Simulation summary

| Crystal | Symmetry | System | Method | Remark | Result | observed |
|---|---|---|---|---|---|---|
| SrNi12B6 | R-3m | - | a learned potential, at 300 K with vibrations, on a structure that the potential relaxed and DFT didn't | - | volume at 300 K with vibrations by a learned potential 10.30 Å³ per atom | volume = 10.42 Å³/atom (diffraction) |
| Zr3Mo2Al3B | P63/mcm, No. 193 | - | r²SCAN | - | formation energy -0.49 eV per atom | - |
| NaHSe | R3m, No. 160 | - | PBE | - | calculated band gap 2.40 eV | - |
| RbNaO | P4/nmm, No. 129 | - | the Bethe-Salpeter equation (on r²SCAN's bands) | - | binding energy of the lowest singlet exciton by the Bethe-Salpeter equation 0.514 eV; height of the first bright exciton above the lowest singlet 0.000 meV; total oscillator strength of the first bright exciton 1.85 per nm³; best-polarised oscillator strength of the first bright exciton 2.8 per nm³ | - |
| PbSnI4 | Pmm2, No. 25 | - | r²SCAN+rVV10 | - | density 5.44 g/cm³; energy above competing phases 37 meV/atom; cohesive energy 2.63 eV/atom | - |
| Ag2WSe4 | I-42m, No. 121 | - | HSE06 | - | calculated least direct gap 1.95 eV | - |
| CaO2 | Pa-3, No. 205 | - | r²SCAN+rVV10 | - | volume 13.1 Å³ per atom | - |
| ThSiS | I4/mmm | - | r²SCAN | - | width of the hyperbolic range of photon energy 0.81 eV; chroma C* 0.00; lightness L* 68; redness a* 0.00; yellowness b* 0.00; least plasma energy over polarisations 1.01 eV | - |
| Cu2MoTe4 | I-42m, No. 121 | - | r²SCAN+rVV10 with independent particles and HSE06's gap, where absorption reaches 1 per μm | by direct transitions alone, 0.24 eV above the indirect gap | photon energy at which absorption reaches 1 per μm 1.04 eV | - |
| Na3VS4 | I-43m | - | r²SCAN+rVV10 | - | density 2.43 g/cm³; energy above competing phases 31 meV/atom; cohesive energy 3.79 eV/atom | - |
| MoFeP2 | P63/mmc, No. 194 | nonmagnetic calculation | r²SCAN | - | formation energy -0.48 eV per atom | - |
| LiLa2SbO6 | R-3 | - | PBEsol | - | density 6.70 g/cm³ | - |
| Zr5Ir3N | P63/mcm, No. 193 | - | PBEsol | - | mean linear thermal expansion at 300 K in the full quasi-harmonic approximation by PBEsol 9.3 10⁻⁶/K; share of the other modes' expansion at 300 K that stiffening modes cancel, by PBEsol 0.0 % | - |
| Na6HS2F | Fm-3m | - | r²SCAN+rVV10 | - | density 2.22 g/cm³; energy above competing phases 46 meV/atom; cohesive energy 2.99 eV/atom | - |
| KGa2H2Te | Cm, No. 8 | - | r²SCAN | - | density 3.51 g/cm³; energy above competing phases 59 meV/atom; cohesive energy 2.61 eV/atom | - |
| BiTeCl | P21/m, No. 11 | - | r²SCAN, of the electrons alone | - | birefringence 0.673; refractive index 2.812 | - |